Calculations on Os3LuB2 (space group P6/mmm) ((10-10) biaxial strain, ε = +1.6%) with r2SCAN+SOC yield a calculated band gap Eg of 0.00 eV. Measurements on unstrained Os3LuB2 (CaCu5 type, P6/mmm) find a band gap of 0 eV (a metal, no gap).

With GGA-PBEsol, we obtain for L12 Ni3Cu (6 GPa) a calculated band gap Eg of 0.00 eV.

Calculations on NbP (space group I41md) (-0.75% biaxial strain in the (110) plane) with r²SCAN yield a calculated band gap Eg of 0.00 eV. Experimentally, unstrained NbP (I41md) has a band gap of 0 eV (a metal, no gap).

With HSEsol, we obtain for GaAlN2 (space group P3m1) a calculated band gap Eg of 4.07 eV.

With PBE0, we obtain for SrHF (space group F-43m) a calculated band gap Eg of 6.85 eV.

With GW (G0W0 from PBE), we obtain for LiGaS2 (space group P-3m1) (-1.5% biaxial strain in the (0001) plane) a calculated band gap Eg of 2.37 eV. Experimentally, unstrained LiGaS2 (Pna21) has a band gap of 4.15 eV.

With r²SCAN, we obtain for MnFePt6 (space group P4/mmm) a calculated band gap Eg of 0.00 eV.

Calculations on Nb2ZrHfN4 (space group P2/m) with GGA-PBE yield a calculated band gap Eg of 0.00 eV.

Calculations on CdMg (space group Fd-3m) with r²SCAN yield a calculated band gap Eg of 0.00 eV.

Calculations on CrMoS2Se2 (space group P3m1) with SCAN (remark: doubtful: the gap is so narrow that the bands may be crossed or inverted) yield a calculated band gap Eg of 0.08 eV.

With r2SCAN+rVV10, we obtain for MgSnS2 (space group P4mm) (2 GPa) a calculated band gap Eg of 0.36 eV.

With HSE06@PBE, we obtain for K3Cl2Br (space group I4/mmm) a calculated band gap Eg of 5.96 eV.

With PBE+U+D3(BJ), we obtain for RbCuH2O2 (space group C2) a calculated band gap Eg of 2.70 eV.

With r²SCAN, we obtain for AuAsS (space group Pnma) a calculated band gap Eg of 0.00 eV.

With HSE03, we obtain for AlBiLa2O6 (space group P4/mmm) a calculated band gap Eg of 0.00 eV.

Calculations on pyrochlore La2Ti2O7 (space group Fd-3m) (+0.5% uniaxial strain along [110]) with HSE yield a calculated band gap Eg of 4.30 eV. Measurements on unstrained La2Ti2O7 (monoclinic perovskite, P21) find a band gap of 3.8 eV.

With HSE, we obtain for GeSiS4 (space group I-4) (+3.6% uniaxial strain along [110], other dimensions held) a calculated band gap Eg of 3.58 eV.

Calculations on Al8Te2Se3S3 (space group Cm) with rev-vdW-DF2 yield a calculated band gap Eg of 1.13 eV.

With B3LYP, we obtain for Ti4S7Se (space group R3m) (lattice fixed to that of Ge4S7Se) (remark: doubtful: the step to a band edge, which was taken from another method's bands, may not hold here) a calculated band gap Eg of 0.86 eV.

Calculations on WC-type MoP ((0001) biaxial strain, ε = +2.4%) with GGA-PBE yield a calculated band gap Eg of 0.00 eV. When unstrained MoP (P-6m2) is measured, the band gap is 0 eV (a metal, no gap).

Calculations on WTa2CN2 (space group Amm2) with GGA-PBEsol yield a calculated band gap Eg of 0.00 eV.

With optB88-vdW, we obtain for alpha-quartz SiO2 a calculated band gap Eg of 5.83 eV. Experiment gives it a band gap of 8.9 eV (α-quartz).

With GLLB-SC, we obtain for RbAsF6 (space group R-3) (at 12 GPa) a calculated band gap Eg of 8.56 eV.

Calculations on ferroelectric TaLiO3 (space group R3c) with HSE06@PBE yield a calculated band gap Eg of 5.65 eV. In the lab, TaLiO3 (R3c) shows a band gap of 4.8 eV.

Calculations on GeSn2 (space group P-3m1) (3 GPa) with GGA-PBEsol yield a calculated band gap Eg of 0.00 eV.

With RPBE, we obtain for CsCl-type RuSi (ε_[001] = -4.5%, uniaxial) a calculated band gap Eg of 0.00 eV. Measurements on unstrained RuSi (P213) find a band gap of 0.31 eV (activated resistivity).

Calculations on BaB2SnO6 (space group R-3) with LDA yield a calculated band gap Eg of 3.77 eV.

With HSE06@PBE, we obtain for MgZn2O3 (space group Cm) (Cm order with 44% unlike pairs) a calculated band gap Eg of 3.28 eV. Measurements on MgZn2O3 (alloy, P63mc) find a band gap of 3.99 eV (film, optical transmission).

Calculations on h-BN ((0001) biaxial strain, ε = -0.75%) with rev-vdW-DF2 yield a calculated band gap Eg of 3.55 eV. In experiments on unstrained BN (hexagonal, P63/mmc), the band gap is 6.4 eV (approximate).

With mBJ, we obtain for half-Heusler ScNiSb (space group F-43m) a calculated band gap Eg of 0.27 eV. Measurements on ScNiSb (F-43m) find a band gap of 0.38 eV (Arrhenius fit of resistivity).

With r²SCAN, we obtain for TaCr3Si4 (space group R3) (+3% uniaxial strain along [0001]) a calculated band gap Eg of 0.00 eV.

Calculations on Mo3WS4Se4 (space group P3m1) with GFN1-xTB (tight binding) (remark: doubtful: it relaxed to a cell whose proportions differ from the given one's by over 8%) yield a calculated band gap Eg of 0.80 eV.